First-principles data

Task: estimate the DFT-PBEsol result for Sb4Se3Te3 [C2].
Answer: lattice constant a 10.59 Å, lattice constant b 7.774 Å, lattice constant c 7.342 Å, density 6.298 g/cm³, mean distance to the nearest neighbour 2.740 Å and β of the conventional cell 105.0 °

Task: estimate the PET-MAD-S 1.6 (machine-learned potential) result for ordered In$_{0.5}$Al$_{0.5}$P [#115] (biaxial ε$_∥$ = -0.8%, (001) plane).
Answer: energy relative to the unstrained cell 0.931 meV/atom and mean in-plane stress, positive in tension -0.819 GPa

Q: What does GW (G0W0 from PBE) give for Zn4S2SeTe [P3m1]?
A: The calculated band gap is 1.0 eV.

Q: What does DFT (LDA) give for a sheet of CdCl2 (+1.6% biaxial strain in its plane) (remark: without LO-TO splitting)?
A: The top optical phonon is 233 cm-1.

Task: estimate the PET-OMat-S (machine-learned potential) result for ScNbSn$_4$ [#22] (biaxial ε$_∥$ = +1%, (010) plane).
Answer: volume 23 Å³/atom

Task: estimate the DFT-PBE result for PdAg$_3$Cu$_2$Sn$_2$ [#6] (biaxial ε$_∥$ = -0.5%, (100) plane).
Answer: density of states within about 0.2 eV of the Fermi level 0.298 states/eV per atom

In experiments on GaSb (F-43m), the band gap is 0.73 eV (298 K).
Q: What does PBE0 give for GaSb?
A: The calculated band gap is 1.2 eV.

Task: estimate the PET-MAD-S 1.6+D3(BJ) (machine-learned potential) result for In$_6$Ga$_6$TeS$_2$Se$_9$ [#157] (biaxial ε$_∥$ = +1.2%, (0001) plane).
Answer: volume 27 Å³/atom

Task: estimate the DFT-PBE result for ordered Sn$_{0.1}$Si$_{0.4}$Ge$_{0.5}$ [#119].
Answer: bulk modulus 67 GPa

Q: What does PET-MAD-S 1.6 (machine-learned potential) give for Cu2TlTe2 [I4/mmm] (+1% biaxial strain in the (001) plane)?
A: The energy relative to the unstrained cell is 0.703 meV/atom and the mean in-plane stress, positive in tension is 0.449 GPa.

Task: estimate the LDA (VWN) result for TaNbS$_3$Se [#156] ((0001) in-plane biaxial strain of +1.6%, no out-of-plane cell relaxation).
Answer: density of states within about 0.2 eV of the Fermi level 0.864 states/eV per atom

Task: estimate the r²SCAN+rVV10 result for Ge2BiGaTe5 [P3m1] (remark: doubtful: it includes the strain energy of another functional's geometry).
Answer: energy of formation -0.1 eV/atom

In experiments on unstrained TiO2 (anatase, I41/amd), the band gap is 3.2 eV (bulk).
Task: estimate the SCAN result for anatase TiO$_2$ ([110] axis strained uniaxially by +2%).
Answer: calculated band gap 2.5 eV

Task: estimate the DFT-PBEsol result for RuSbS [#14] (uniaxial strain ∥ [010]: +1.5%, transverse dimensions constant).
Answer: mean distance to the nearest neighbour 2.413 Å, shortest distance from Ru to its first shell of neighbours 2.316 Å and longest distance from Ru to its first shell of neighbours 2.777 Å

Task: estimate the PBE+D3(BJ) result for TiReS$_3$Se [#156].
Answer: energy of formation -0.8 eV/atom

Task: estimate the DFT (LDA) result for a free-standing 2D crystal of Bi$_5$SbTe$_9$ (biaxially strained in plane by +0.5%).
Answer: electron affinity 4.7 eV

In the lab, unstrained KCrSe2 (R-3m) shows a saturation moment per atom of 0.6825 μB (in a saturating field, 2 K, vibrating-sample magnetometry).
Task: estimate the DFT-PBE result for KCrSe2 [R-3m] (+0.5% biaxial strain in the (0001) plane).
Answer: net moment 0.8 μB/atom

Task: estimate the PBE+D3(BJ) result for WMoS2Se2 [P3m1] (-2.4% biaxial strain in the (0001) plane).
Answer: hole mass (harmonic mean over directions) 0.824 m_e, energy relative to the unstrained cell 18.15 meV/atom and mean in-plane stress, positive in tension -6.745 GPa

In experiments on MgTl (Pm-3m), the formation enthalpy is -12 kcal/mol, or -0.26 eV/atom (298 K).
Q: What does DFT-r2SCAN give for B2 MgTl [Pm-3m]?
A: The energy of formation is 0.0 eV/atom.

Q: What does DFT-PBE give for ordered Sn$_{0.125}$Ge$_{0.625}$Si$_{0.25}$ [#156]?
A: The energy of formation is 0.1 eV/atom.

Task: estimate the DFT-PBEsol result for Y$_2$CoAgBi$_2$ [#160] (biaxial ε$_∥$ = +1%, (0001) plane).
Answer: strain normal to the (0001) plane -0.781 %

Task: estimate the r²SCAN+D3(BJ) result for a free-standing 2D crystal of SnSiSSe$_3$ (remark: doubtful).
Answer: electron affinity 5.5 eV

In the lab, AlN (F-43m) shows a smallest direct gap of 5.93 eV (film, spectroscopic ellipsometry).
Q: What does B3LYP give for layered hexagonal AlN ([0001] axis strained uniaxially by +1.2%)?
A: The calculated smallest direct gap is 5.078 eV.

Q: What does DFT-PBEsol give for VHI [#194] (8 GPa)?
A: The net moment is 1.0 μB/atom.